When the neutral Vac_{Ti} defect (next to 2 Cu, 4 Mo and 8 Ti) in tetragonal Ti5MoCu2 (space group I4/mmm, #139) (32-atom supercell, elemental reference states) is calculated with BEEF-vdW (remark: doubtful: it includes the strain energy of another functional's geometry), the defect formation energy is 1.3 eV.
When Ge substituting for C (site 3 of 5) in WTi2Si2C5 (space group R3m) (1 in 20) is calculated with DFT-r2SCAN, the ΔE_sub is 3.7 eV.
We ran SCAN+rVV10 on the Cd_{Nb} defect in D022 NbAl3 (space group I4/mmm, #139) (20% Cd-doped) and found that its density of states within about 0.4 eV of the Fermi energy is 0.326 states/eV per atom.
We ran HLE16 on GaTaO4 (space group I41md) and found that its one-third of the trace of the high-frequency dielectric tensor is 4.763, its n∞ (orientational average) is 2.183 and its extraordinary minus ordinary refractive index is 0.043.
When triclinic Ru4SbAs3S4 (space group P1, #1) is calculated with DFT-r2SCAN, the ΔEf is -0.6 eV atom⁻¹.
When the neutral Vac_{Pb} defect in antiperovskite La3PbC (supercell size: 40 atoms) is calculated with DFT-PBEsol, the density of states within about 0.4 eV of the Fermi energy is 0.697 states/eV per atom.
When the neutral Vac_{Cd} defect (next to 4 Te) in rhombohedral ordered Cd0.6Hg0.4Se0.2Te0.8 (space group R3m, #160) (40-atom supercell, elemental reference states) is calculated with PET-MAD-S 1.6 (machine-learned potential), the defect formation energy is 2.3 eV.
Experiment gives InVO4 (Cmcm) a bulk modulus of 69 GPa (powder, synchrotron X-ray diffraction in a diamond-anvil cell). We ran DFT-PBEsol on tetragonal InVO4 (space group I41/a, #88) and found that its compression modulus is 161 GPa.
We ran DFT-PBEsol on monoclinic Hf4Ta3MoGe4 (space group Pm, #6) and found that its ΔEf is -0.6 eV atom⁻¹.
When the Co_{Cu} defect (9-fold site) in tetragonal SrNi4Cu8 (space group I4/mmm, #139) (12.5% Co-doped) is calculated with DFT-r2SCAN, the length of lattice vector a is 8.421 Å, the unit-cell parameter c is 4.727 Å, the doped-site bond distance d_avg, averaged over the 9 nearest neighbours is 2.529 Å and the lattice volume change on a per-atom basis is -0.071 %.
We ran DFT-HSE06 on the neutral Vac_{Ge} defect in rhombohedral Hf2GeSb (space group R3m, #160) (supercell size: 28 atoms) and found that its density of states within about 0.4 eV of the Fermi energy is 0.402 states/eV per atom.
We ran DFT-PBEsol on the Si_{Ga} defect in tetragonal Pt2AgGa (space group P4/mmm, #123) (sublattice concentration 1/8) and found that its ΔE_sub is -0.1 eV.